DFT results

1. Cu2PtRuO5 (space group P2/m): r2SCAN (remark: the magnetic order is undecided) maximum atomic magnetic moment μ$_{max}$ 0.79 Bohr magnetons, magnetization 0.01 T, absolute spin polarisation at the Fermi level 3 %
2. CaCr$_2$O$_4$ (space group Pmma, #51): r2SCAN maximum atomic magnetic moment μ$_{max}$ 2.38 Bohr magnetons, magnetization 0.00 T, ferromagnetic stabilization energy relative to the lowest competing magnetic order -65 meV per magnetic atom; vs measured: CaCr2O4 (Pnma): ordered moment 2.88 μB (for Cr, 1.5 K, neutron powder diffraction)